Calculated properties

1. GeO₈Si₃ (space group C2, No. 5), (001) biaxial strain, ε = +0.5%: PBE theoretical band gap Eg 4.64 eV
2. AlInO₃ (space group R3, No. 146): PBEsol+D3 theoretical band gap Eg 2.59 eV
3. fluorite cerium dioxide (space group Fm-3m, No. 225), under an applied pressure of 16 GPa: optB88-vdW theoretical band gap Eg 2.03 eV [observed: CeO2 (Fm-3m) at ambient pressure: band gap = 3.2 eV (approximate value)]
4. ClFOPb₂ (space group Cmme, No. 67): PBEsol theoretical band gap Eg 2.52 eV
5. GeO₆Si₂ (space group C222, No. 21), uniaxially strained by +2% along [100]: r2SCAN theoretical band gap Eg 4.88 eV
6. Al₂BiLaO₆ (space group P4/mmm, No. 123): LAK theoretical band gap Eg 3.56 eV
7. RbF (rubidium fluoride), 2D slab, in the CsF lattice: HSE06 theoretical band gap Eg 6.31 eV
8. GeO₈SnZr₂ (space group I-42m, No. 121): PBE theoretical band gap Eg 2.29 eV
9. Ba₄O₁₀Ti₃ (space group Cmce, No. 64), ε = -2.25% along [010], all other strain components zero: PBEsol theoretical band gap Eg 1.79 eV
10. Bi4Ti3O12 (space group C2/m), at 12 GPa: PW91 theoretical band gap Eg 2.08 eV [observed: Bi4Ti3O12 (phase not stated) at ambient pressure: band gap = 3.1 eV]
11. Hf₂N₅Nb₂Ru (space group R3m, No. 160): PBEsol theoretical band gap Eg 0.00 eV
12. Ag₂S₄TiW (space group P3m1, No. 156), under an applied pressure of 1 GPa: PBE theoretical band gap Eg 0.00 eV
13. ZrSiO₄ (zirconium silicate) (space group P-42₁m, No. 113), in the GeSiO₄ lattice: PBE0@PBE theoretical band gap Eg 5.69 eV [observed: unstrained ZrSiO4 (I41/amd): band gap = 7.1 eV (estimate from synchrotron-excited luminescence spectra)]
14. Mo₂SSe₂Te (space group Cm, No. 8), uniaxially strained by +2.4% along [001]: r2SCAN+D3(BJ) theoretical band gap Eg 0.36 eV
15. Cd2PCl (space group R3m), +2.4% biaxial strain in the (0001) plane: PBEsol theoretical band gap Eg 0.00 eV
16. Al₂Ga₃InN₆ (space group P3m1, No. 156), (0001) biaxial strain, ε = +1.5%: PBE0@PBE theoretical band gap Eg 2.86 eV